Simulation summary

Experiment gives AgFeS2 (I-42d) a volume of 20.04 Å³/atom (diffraction). We ran r2SCAN on AgFeS2 (space group I-4) and found that its volume is 21 Å³/atom. We ran r²SCAN+D3(BJ) on rhombohedral SrAs2Sc2O7 (space group #155) and found that its volume is 18 Å³/atom. We ran HSE06 on orthorhombic La2MgCa (space group #25) and found that its volume is 35 Å³/atom. When monoclinic As2SSe2 (space group #12) is calculated with HSE06+D3(BJ), the volume is 22 Å³/atom. We ran PBEsol on trigonal ordered Ga0.25Al0.75N (space group #156) (+2.4% uniaxial deformation along [0001]) and found that its volume is 11 Å³/atom. Experiment gives SnPd3 (Pm-3m) a volume of 15.71 Å³/atom (diffraction). We ran AM05 on atokite (SnPd3) and found that its volume is 16 Å³/atom. As measured, unstrained NbPt2 (Immm) has a volume of 15.60 Å³/atom (diffraction). When NbPt2 (space group Immm) (+0.8% biaxial strain in the (001) plane) is calculated with r2SCAN, the volume is 16 Å³/atom. When orthorhombic GaZn2Ti3 (space group #65) is calculated with r²SCAN+D3(BJ), the volume is 15 Å³/atom. When triclinic Pt3Co3Ru3VTa2 (space group #2) is calculated with PET-OMat-S (machine-learned potential), the volume is 14 Å³/atom. We ran HSE06 on tetragonal Ga2CoSe4 (space group #121) ((001) plane strained biaxially by +1.5%) and found that its volume is 25 Å³/atom. We ran rMS-RPBEl on tetragonal ZrSc4Al (space group #123) and found that its volume is 23 Å³/atom. When Sn3PbGe2Si2 (space group C2) is calculated with PET-OMAD-S (machine-learned potential), the volume is 28 Å³/atom.